## BaZnAsF [P4/nmm]
DFT (PBEsol) results
a: 4.203 Å
c: 9.450 Å
density: 5.901 g cm⁻³
mean nearest-neighbour (NN) spacing: 2.594 Å
shortest interatomic distance: 2.572 Å
lab value: a = 4.238, c = 9.528 Å (tetragonal ZrCuSiAs-type, 300 K, powder XRD)

## (010)-oriented Cd₃SSeTe surface [Cm], thickness t = 6.6 Å
SevenNet-l3i5 (machine-learned potential) results
surface formation energy: 0.27 J/m²

## (0001)-oriented hcp iridium surface, thickness t = 11.1 Å
MEAM (force field) results
surface formation energy: 2.75 J/m²

## Cu₂LaSi₂ [I4/mmm], As substituting for Si (As_{Si}), site fraction 1/10
revPBE+D3(BJ) results
DOS within ~0.4 eV of E_F: 0.227 states/eV per atom

## AlInS₃ [R-3], Cd substituting for In (Cd_{In}), x_Cd = 25%
DFT (PBE) results
a: 6.349 Å
mean dopant–neighbour distance over the 6 closest atoms: 2.721 Å
change in average atomic volume: 0.274 %

## SnPtSe4 [P2/m]
PBE+D3(BJ) results
remark: doubtful
DOS within ~0.2 eV of E_F: 0.089 states/eV per atom

## (11-20)-oriented α-lithium aluminate surface [R-3m], thickness t = 14.0 Å
DFT (r2SCAN) results
surface formation energy: 2.31 J/m²

## (010)-oriented W₃Nb surface [Cmmm], thickness t = 4.5 Å
revPBE results
remark: doubtful: it includes the strain energy of another functional's geometry
surface formation energy: 2.79 J/m²